DFT results

Li4N16Re3Ta3W4 in No. 38, (311) surface plane | GGA-PBEsol (remark: may be polar) | γ_surf: 2.34 J/m^2
As34Co12Ge2K3 in No. 12 | r2SCAN meta-GGA (remark: the magnetic order is undecided) | total magnetic moment per atom: 0.01 μ_B/atom
europium titanate in No. 140 | r2SCAN meta-GGA | total magnetic moment per atom: 0.00 μ_B/atom [lab value: saturation moment per atom 1.346 μB (perovskite, slightly tetragonal at low temperature, powder, SQUID magnetometry)]
BaIr2O6 in No. 162, (0001) surface plane | r2SCAN meta-GGA | r²SCAN adsorption energy E_ads of molecularly adsorbed H2: -0.11 eV
Ga2La6Pt in No. 189, (10-10) surface plane | r2SCAN meta-GGA | γ_surf: 0.83 J/m^2
pararammelsbergite (nickel diarsenide) | r2SCAN meta-GGA | total magnetic moment per atom: 0.00 μ_B/atom
CsScTe2 in No. 140, neutral Sc vacancy | r2SCAN meta-GGA | net magnetic moment of the vacancy supercell relative to the pristine supercell: 1 μB
Ba24O32PaTcZr2 in No. 123 | r2SCAN meta-GGA | shear modulus of elasticity: 37 GPa | tensile modulus: 96 GPa
AlGaGeHf in No. 119 | r2SCAN meta-GGA | computed bandgap energy: 0.00 eV
Al7Mg4Na15O30Sn4 in No. 5 | HSE06 hybrid DFT | computed smallest valence-to-conduction band separation at the same k-point: 5.59 eV | computed SOC-corrected band gap: 5.45 eV
CaMn2O4 in No. 70 | r²SCAN+U | computed smallest valence-to-conduction band separation at the same k-point: 2.14 eV
Hf11N16Nb5 in No. 107 | r2SCAN meta-GGA | density: 12.09 g cm⁻³ | energy relative to competing phases: 68 meV atom⁻¹ | energy of cohesion: 7.29 eV atom⁻¹ | DOS(E_F): 0.21 per eV per atom
Al2GeZr3 in No. 63 | r2SCAN meta-GGA | cell volume per atom: 19.5 Å³ per atom
AgGeO6SrTa in No. 129 | HSE06 hybrid DFT | computed bandgap energy: 4.75 eV
BiNa6S2 in No. 164, (01-12) surface plane | r²SCAN+rVV10 | vacuum work function: 2.54 eV
P3S6Tm6Y in No. 162, (2-1-12) surface plane, against: TiO2 | G0W0@r²SCAN, with the vacuum from r²SCAN (remark: 4f levels left out) | E_vac − E_VBM at the G0W0 level: 5.47 eV | G0W0 electron affinity: 3.99 eV
N6Ti3Zr2 in No. 12 | GGA-PBEsol | total magnetic moment per atom: 0.00 μ_B/atom
copper(I) vanadate in No. 121 | r²SCAN+rVV10 | cell volume per atom: 11.3 Å³ per atom
NbFeGa2 in Pbam | r2SCAN meta-GGA | density: 8.07 g cm⁻³ | energy of cohesion: 4.44 eV atom⁻¹ | DOS(E_F): 0.426 per eV per atom
ordered Sr0.5Ca0.5Bi3 in No. 225 | r²SCAN+rVV10 | enthalpy of formation: -0.46 eV atom⁻¹
NaTi5O3 in P-3m1 | r2SCAN meta-GGA | enthalpy of formation: -1.92 eV atom⁻¹
CaLuO4Y in No. 62 | r2SCAN meta-GGA | enthalpy of formation: -3.64 eV atom⁻¹
Si2TcY in No. 63 | r2SCAN meta-GGA | density: 5.62 g cm⁻³ | energy relative to competing phases: 105 meV atom⁻¹ | energy of cohesion: 5.60 eV atom⁻¹ | DOS(E_F): 0.55 per eV per atom
MoN8Sc2Ti5 in No. 12 | r2SCAN meta-GGA | density: 5.61 g cm⁻³ | energy of cohesion: 6.51 eV atom⁻¹ | DOS(E_F): 0.391 per eV per atom
T2-Al2C2Mg | r²SCAN+rVV10 | enthalpy of formation: -0.20 eV atom⁻¹
As3LiO8 in No. 15 | r²SCAN+rVV10 | density: 5.54 g cm⁻³ | energy of cohesion: 4.24 eV atom⁻¹
Ag36Li12Po5Te2 in No. 147, neutral Li vacancy | r2SCAN meta-GGA | net magnetic moment of the vacancy supercell relative to the pristine supercell: 0.00 μB
Ru7Ta in No. 187 | r2SCAN meta-GGA | enthalpy of formation: -0.10 eV atom⁻¹
CoGeSe in P21/c, (100) surface | r2SCAN meta-GGA | r²SCAN adsorption energy E_ads of molecularly adsorbed H2: -0.59 eV
copper germanate in No. 59 | r²SCAN+U+rVV10 | total magnetic moment per atom: 0.00 μ_B/atom
HfS5Y2 in No. 15 | r2SCAN meta-GGA | shear modulus of elasticity: 27 GPa | tensile modulus: 71 GPa
AuNb3O28Y12 in No. 3 | HSE06 hybrid DFT | computed bandgap energy: 2.90 eV